DFT results

In experiments on bulk Na2Zn2S3 (C2/c), the band gap is 3.6 eV (powder, diffuse reflectance). DFT-PBE gives the (010) surface of Na2Zn2S3 (P21/c) (7.1 Å film) a calculated E_gap of 2.4 eV.
DFT-PBEsol gives the TiAu2 (110) surface (No. 139) (d_slab = 12.1 Å) a calculated E_gap of 0.0 eV.
HSE06@PBE predicts that a two-dimensional (2D) nanosheet of PbSiCTe (No. 160) (2 monolayers) has a calculated E_gap of 0.9 eV.
HSE06@PBE predicts that Tl3NbS2Se2 (No. 42) has a calculated E_gap of 2.5 eV.
MS2 gives MgGeSi2O6 (No. 146) a calculated E_gap of 3.2 eV.
When CdAg (Pm-3m) is measured, the band gap is 0 eV (metallic, no gap). DFT-PBEsol predicts that CdAg (No. 123) has a calculated E_gap of 0.0 eV.
DFT (LDA) gives a two-dimensional (2D) nanosheet of TiSnTaS6 (No. 146) (2 monolayers) a calculated E_gap of 0.0 eV.
Experiment gives bulk LiGaS2 (Pna21) a band gap of 4.15 eV. PBE+D3(BJ) gives the β-NaFeO2-type LiGaS2 (100) surface (d_slab = 6.5 Å) a calculated E_gap of 2.5 eV.
As measured, bulk ZnTe (sphalerite, F-43m) has a band gap of 2.2 eV. HSE06@PBE predicts that the (110) surface of ZnTe (F-43m) (17.5 Å film) has a calculated E_gap of 2.3 eV.
DFT-PBEsol predicts that the TiGeSi (110) surface (No. 43) (d_slab = 10.6 Å) has a calculated E_gap of 0.0 eV.
DFT-PBE gives the RuGeS (100) surface (No. 31) (d_slab = 4.5 Å) a calculated E_gap of 0.0 eV.
DFT-PBE predicts that the Ga2Al2P3As (010) surface (No. 8) (d_slab = 5.9 Å) has a calculated E_gap of 1.1 eV.